Simulation summary

Formula; Space group; Case; observed; Theory; Remark; Maximum zone-center phonon frequency (no LO-TO splitting) [1/cm]
Co2P; Fm-3m; -; -; MACE-MPA-0 (machine-learned potential); without LO-TO splitting; 393
indium monoantimonide-I; -; +2% strain applied along the [001] axis; unstrained InSb (F-43m): highest zone-centre phonon 179.5 cm⁻¹ (300 K, THz-TDS and far-FTIR reflectivity); optB88-vdW; without LO-TO splitting; 168
monoclinic Lu2Sn2O7 (lutetium stannate); #12; -; -; SevenNet-l3i5 (machine-learned potential); without LO-TO splitting; 863
trigonal HgZnSeTe; #156; -; -; PBEsol; without LO-TO splitting; 175
orthorhombic PtIrAlAs; #31; -; -; PBE; without LO-TO splitting; 341
cubic BaB6 (barium boride); #221; -; -; PET-OMat-S (machine-learned potential); without LO-TO splitting; 1077
cubic ordered LaSb0.25As0.75; #221; -; -; PBE; without LO-TO splitting; 151
cubic Ru3Al; #225; in the Cu3Al lattice; -; LDA; without LO-TO splitting; 399
GaAlN2; R3m; -; -; PBE; without LO-TO splitting; 691
monoclinic Sn2Pb3Si3; #6; -; -; PET-OMat-S (machine-learned potential); "doubtful: it relaxed to a cell whose proportions differ from the given one's by over 8%; without LO-TO splitting"; 434
cubic PdHf2; #225; -; -; PBEsol; without LO-TO splitting; 154
Nb3Zr2N5; R-3m; -; -; MACE-MPA-0 (machine-learned potential); without LO-TO splitting; 470